Simulation summary

formula	symmetry	method	result	experiment
RbHgAsO4	I-4	HSE06	net magnetic moment μ 0.00 μB per atom	-
Mg(HSO4)2	P21/c	HSE06+D3	atomic volume 11.1 Å³/atom	-
ScPtAu	I4mm	r2SCAN	density ρ 13.68 g cm⁻³; E_coh 5.36 eV/atom; electronic density of states at the Fermi level N(EF) 0.47 per eV per atom	-
rhombohedral Cs₁₂Cr₅O₁₆F₇	#146	HSE06	largest atomic magnetic moment 2.43 μB; μ_0M_s 0.04 T	-
orthorhombic BeCO₃	#28	PBE	formation energy per atom -1.93 eV/atom	BeCO3 (phase not stated): formation enthalpy = -1025.1 kJ/mol (298.15 K)
rhombohedral Cs₂OsO₄Br₂	#160	HSE06	calculated direct band gap 2.10 eV	-
rhombohedral K₃Ag₃Bi₂	#166	r2SCAN	formation energy per atom -0.34 eV/atom	-
cubic MgTaFe₄	#216	r2SCAN	atomic volume 13.3 Å³/atom	-
PbMgGe2O6	R-3	r²SCAN+rVV10	atomic volume 12.3 Å³/atom	-
double perovskite Ba₂EuSbO₆	-	the Hubbard-I limit (on PBEsol, with multiplets scaled to measurement)	ΔCT (occupied bands → 4f states) 3.37 eV; valency of the lanthanide ion within Hubbard-I 3	-
rhombohedral FeAg₇O₂	#166	r2SCAN	formation energy per atom -0.43 eV/atom	-
cubic perovskite CsHgF₃	-	r²SCAN+rVV10	atomic volume 18.9 Å³/atom	volume = 19.09 Å³/atom (diffraction)